DFT results

Task: estimate the B1WC result for MgGeP2O8 (C2/m).
Answer: calculated energy gap 5.3 eV

As measured, GaAl2N3 (alloy, P63mc) has a band gap of 4.87 eV (film, optical transmittance and reflectance).
Task: estimate the GW (G₀W₀@r2SCAN) result for GaAl2N3 (Cmc21) (on the lattice of InAl2N3).
Answer: calculated energy gap 4.3 eV

Task: estimate the optB88-vdW result for RaBaSe2 (R-3m).
Answer: calculated energy gap 2.1 eV

Q: What does LDA give for Au4 Nb1 V3 (I4/mmm, no. 139)?
A: The calculated energy gap is 0.0 eV.

Task: estimate the r²SCAN result for Cd1 In1 Sb1 Se1 (R3m, no. 160) (remark: doubtful: the gap is so narrow that the bands may be crossed or inverted).
Answer: calculated energy gap 0.1 eV

Task: estimate the PBEsol+D3 result for Ag1 Cu2 P1 S4 (Pmn2$_1$, no. 31) (under biaxial strain of +1.6% in the (001) plane, other dimensions fixed).
Answer: calculated energy gap 1.3 eV

Task: estimate the HSE result for Lu4 S3 Se3 (Pmc2$_1$, no. 26).
Answer: calculated energy gap 1.4 eV

Task: estimate the HSE result for O5 Se1 Zn6 (P31m, no. 157).
Answer: calculated energy gap 2.2 eV

Task: estimate the r²SCAN result for As2 Ca3 P1 (P$\bar{6}$2m, no. 189).
Answer: calculated energy gap 0.2 eV

Q: What does HSE06+D3 give for AsSeCl (P3m1) (+1.5% biaxial strain in the (0001) plane)?
A: The calculated energy gap is 1.7 eV.

Task: estimate the HSE result for Cu2InMnSe4 (I-42m).
Answer: calculated energy gap 0.0 eV

Task: estimate the HSE06+D3(BJ) result for Bi1 Sb1 Se1 Te2 (P2/m, no. 10) (uniaxially strained by +0.75% along [010]).
Answer: calculated energy gap 0.2 eV